Calculated properties

r2SCAN run on Sr5Bi3H (space group I4/mcm) finished: r2SCAN gap without SOC = 0.77 eV
r2SCAN run on triclinic C₁₅H₉BrCl₂O (space group No. 2) finished: r2SCAN gap without SOC = 2.24 eV
r2SCAN run on orthorhombic SrCu₂GeSe₄ (space group No. 23) finished: r2SCAN gap without SOC = 0.10 eV
r2SCAN run on hexagonal NaAgBrCl (space group No. 187) finished: r2SCAN gap without SOC = 2.18 eV
r2SCAN run on alpha-Sr2V2O7 (space group P-1) finished: r2SCAN gap without SOC = 3.82 eV [measured: band gap 2.97 eV (powder, UV-visible absorption edge)]
r2SCAN run on orthorhombic Ca₂GeP₂ (space group No. 36) finished: r2SCAN gap without SOC = 0.40 eV
r2SCAN run on monoclinic YZnInTe₃ (yttrium zinc indium telluride) (space group No. 11) finished: r2SCAN gap without SOC = 0.81 eV
r2SCAN run on cubic RbK₂RhH₆ (rubidium potassium rhodium hydride) (space group No. 225) finished: r2SCAN gap without SOC = 3.58 eV
r2SCAN run on tetragonal ordered GaSb₀.₅P₀.₅ (space group No. 122) finished: r2SCAN gap without SOC = 1.23 eV
r2SCAN run on triclinic C₁₆H₂₂N₂O₅ (space group No. 1) finished: r2SCAN gap without SOC = 3.35 eV
r2SCAN run on PtScF7 (space group P21/c) finished: r2SCAN gap without SOC = 2.72 eV
r2SCAN run on CdI2-type magnesium iodide finished: r2SCAN gap without SOC = 4.12 eV
r2SCAN run on trigonal TlAsO₃ (space group No. 163) finished: r2SCAN gap without SOC = 2.57 eV
r2SCAN run on AuICl6 (space group P-1) finished: r2SCAN gap without SOC = 0.83 eV
r2SCAN run on Hg4BeSe5 (space group I-4) finished: r2SCAN gap without SOC = 0.16 eV
r2SCAN run on monoclinic C₁₃H₉ClN₂O₂ (space group No. 4) finished: r2SCAN gap without SOC = 2.10 eV
r2SCAN run on triclinic C₅H₈ClN₅O₆ (space group No. 2) finished: r2SCAN gap without SOC = 2.90 eV
r2SCAN run on orthorhombic Ba₂PtO₃ (barium platinum oxide) (space group No. 71) finished: r2SCAN gap without SOC = 0.38 eV
r2SCAN run on defect chalcopyrite HgIn₂Te₄ (space group No. 82) finished: r2SCAN gap without SOC = 0.99 eV [measured: band gap 0.86 eV (defect chalcopyrite, 298 K, structure assignment uncertain)]
r2SCAN run on ZnPdCl6 (space group P-31c) finished: r2SCAN gap without SOC = 1.65 eV
r2SCAN run on KBiS2 (space group R-3m) finished: r2SCAN gap without SOC = 1.81 eV [measured: optical gap 1.55 eV (at room temperature, by diffuse reflectance, on a powder)]
r2SCAN run on monoclinic Ba₂PbTeO₆ (space group No. 12) finished: r2SCAN gap without SOC = 2.38 eV
r2SCAN run on rhombohedral Ca₂CuO₂Br (space group No. 166) finished: r2SCAN gap without SOC = 3.11 eV
r2SCAN run on orthorhombic Na₃La₂(BO₃)₃ (space group No. 38) finished: r2SCAN gap without SOC = 4.42 eV
r2SCAN run on monoclinic Rb₂Cd₂Po₂S (space group No. 12) finished: r2SCAN gap without SOC = 1.43 eV
r2SCAN run on tetragonal Nb₄Co₅As₅ (niobium cobalt arsenide) (space group No. 82) finished: r2SCAN gap without SOC = 1.26 eV
r2SCAN run on orthorhombic InAlS₃ (indium aluminum sulfide) (space group No. 36) finished: r2SCAN gap without SOC = 2.44 eV
r2SCAN run on orthorhombic C₇H₃N₃O₄ (space group No. 60) finished: r2SCAN gap without SOC = 2.58 eV
r2SCAN run on orthorhombic LiBC₂O₄F₂ (space group No. 63) finished: r2SCAN gap without SOC = 4.21 eV
r2SCAN run on tetragonal CsY(BH₄)₄ (space group No. 88) finished: r2SCAN gap without SOC = 6.55 eV
r2SCAN run on orthorhombic Ba₂PdH₄ (barium palladium hydride) (space group No. 62) finished: r2SCAN gap without SOC = 1.87 eV
r2SCAN run on monoclinic NaSrVO₄ (sodium strontium vanadium oxide) (space group No. 14) finished: r2SCAN gap without SOC = 4.20 eV